* Gd3Pt (space group Pnma), (010) surface: DFT (r2SCAN) work function Φ 2.63 eV
* Er2Si2O7 (erbium disilicate) (space group C2/m, #12): DFT (r2SCAN) cell volume per atom 12.7 A^3/atom [expt.: Er2Si2O7 (P21/c): volume = 12.69 Å³/atom (diffraction)]